Computed values

Q: What does r2SCAN give for TaCs3O8 in I-42m (under biaxial strain of +3% in the (110) plane, other dimensions fixed)?
A: The calculated smallest direct gap is 3.780 eV.

Q: What does HSE06 give for AlInAsSb in Pmm2?
A: The calculated smallest direct gap is 0.536 eV.

Q: What does PBEsol give for baddeleyite (ZrO2)?
A: The calculated smallest direct gap is 3.642 eV.
Experimentally, it has a smallest direct gap of 5.3 eV (monoclinic, electron energy loss spectroscopy).

Q: What does GW (G0W0@PBE) give for TiCa2SiO6 in P4/mmm (uniaxial strain ∥ [110]: +1%)?
A: The calculated smallest direct gap is 4.255 eV.